GeSiN₂O (space group Cm, no. 8), -1.2% equibiaxial strain in (001) / GW (G0W0 from PBEsol) / calculated smallest direct gap 6.279 eV
Hf₂SnGeO₈ (space group Cm, no. 8) / GW (G0W0 from PBE) / calculated smallest direct gap 4.667 eV
AlBN₂ (space group C2/m, no. 12) / PBE / calculated smallest direct gap 3.042 eV
BaZnF₄ (space group R3̄m, no. 166) / HSE06@PBE / calculated smallest direct gap 6.489 eV
ordered In₀.₅Al₀.₅N (space group P3m1, no. 156), -0.5% [0001] uniaxial strain / HSE06@PBE / calculated smallest direct gap 2.095 eV; vs experimental value: In0.5Al0.5N (alloy, wurtzite, P63mc): optical gap = 2.56 eV (film, sputtered on sapphire, degenerate n-type 10^20-10^21 cm-3, Burstein-Moss shifted)
PbAl₂HfO₆ (space group Imm2, no. 44) / HSE06@PBE / calculated smallest direct gap 4.638 eV
Pb₂ZnSe₃ (space group P3m1, no. 156) / WC / calculated smallest direct gap 1.242 eV
MnF2 (space group P42/mnm), on the lattice of NiF2 / HSE06 / calculated smallest direct gap 4.963 eV / largest spin moment on one atom 4.123 μB; vs experimental value: unstrained MnF2 (P42/mnm): ordered moment = 5.12 μB (for Mn, neutron powder diffraction); unstrained MnF2 (rutile, P42/mnm): band gap = 9.0 eV